Computed values

## GaSe, isolated sheet, both in-plane lattice constants changed by +1.6%
MACE-MPA-0 (machine-learned potential) results
remark: without LO-TO splitting
highest zone-center phonon: 275 cm-1

## SnHfO4 in P-4m2, tetragonal
r2SCAN results
remark: doubtful: it includes the strain energy of another functional's geometry
formation energy: -2.80 eV/atom

## SiO2 in Cc, monoclinic, under uniaxial strain of -4.5% in the [100] direction, other dimensions fixed
PBEsol results
electron effective mass: 0.55 m_e
experiment: SiO2 (amorphous): electron mass = 0.5 m_e (film, tunnelling effective mass, thermally grown thin oxide, Fowler-Nordheim tunnelling)

## CSi2 in P3m1, trigonal
LDA results
density of states within about 0.4 eV of the Fermi level: 0.204 states/eV per atom

## Nb3TaP4 in C2, monoclinic, [100] axis strained uniaxially by +0.75%
r2SCAN results
lattice constant a: 4.751 Å
lattice constant b: 11.38 Å
lattice constant c: 4.717 Å
density: 7.598 g/cm³
mean distance to the nearest neighbour: 2.534 Å
shortest distance from Nb to its first shell of neighbours: 2.534 Å

## cubic spinel Cr2CuO4
rSCAN results
largest spin moment on one atom: 2.732 μB
experiment: Cr2CuO4 (Fddd): ordered moment = 2.61 μB (for Cr, 2 K, neutron powder diffraction)

## SiSn in Cm, monoclinic, [010] axis strained uniaxially by +1.5%
PBE results
density of states within about 0.2 eV of the Fermi level: 0.069 states/eV per atom
energy relative to the unstrained cell: 1.589 meV/atom
uniaxial stress, positive in tension: 1.316 GPa

## AgMo in Cmmm, orthorhombic, [001] axis strained uniaxially by -2%
PBEsol results
calculated band gap: 0.00 eV

## Rb2FCl in Pma2, orthorhombic
PBE results
lattice constant a: 6.301 Å
lattice constant b: 6.451 Å
lattice constant c: 6.505 Å
density: 2.831 g/cm³
mean distance to the nearest neighbour: 2.856 Å
shortest distance from Cl to its first shell of neighbours: 3.167 Å

## Ga3PAs2 in P3m1, trigonal
revPBE results
formation energy: -0.38 eV/atom

## L21 AlZr2Ti, in the unit cell of HfZr2Al
PBE results
spin polarisation near the Fermi level: -9.97 %

## AlAg in R-3m, on the lattice of AlCu
EAM (force field) results
remark: doubtful: it relaxed to a cell whose proportions differ from the given one's by over 8%; without LO-TO splitting
highest zone-center phonon: 347 cm-1

## In2Cu2Se3S in C2, monoclinic, [010] axis strained uniaxially by -0.8%
PBE results
energy relative to the unstrained cell: 0.224 meV/atom

## AlGaBAs3 in P3m1, trigonal, +1.6% biaxial strain in (0001), no Poisson relaxation
LDA results
energy relative to the unstrained cell: 5.963 meV/atom
mean in-plane stress, positive in tension: 3.022 GPa

## Ni3PdRu4Si4 in Pm, monoclinic, [010] axis strained uniaxially by -1%
r2SCAN results
volume: 12.4 Å³/atom

## ZnSn3O4 in Pmm2, orthorhombic, Pmm2 ordering, 45% unlike pairs
r2SCAN+D3(BJ)-ATM results
energy relative to the Pmm2 order with 35% unlike pairs: 0.000 meV/atom

## Sn2GdKO6 in P4/mmm, tetragonal
rSCAN results
largest spin moment on one atom: 6.760 μB

## NbSn3Se8 in P-6m2, -2.4% uniaxial strain along [11-20]
PBE+D3(BJ) results
volume: 23.1 Å³/atom

## Ge5SiN8 in F-43m, cubic
GLLB-SC results
electron effective mass: 0.39 m_e

## VTi2Sc in Pmm2, orthorhombic
PBE results
volume: 17.8 Å³/atom

## TiZr2Ba3O9 in P4/mmm, tetragonal
HSE06 results
calculated smallest direct gap: 3.456 eV

## Sn2Ba2N3F3 in Cm, monoclinic
r2SCAN results
calculated band gap: 0.00 eV

## ZrSrO3 in Cmcm, orthorhombic
rigid-ion Morse (force field) results
volume: 14.1 Å³/atom
experiment: ZrSrO3 (Pnma): volume = 13.79 Å³/atom (diffraction)

## beta′-ZnAg in Pm-3m, cubic
r2SCAN results
volume: 15.5 Å³/atom
experiment: volume = 15.72 Å³/atom (diffraction)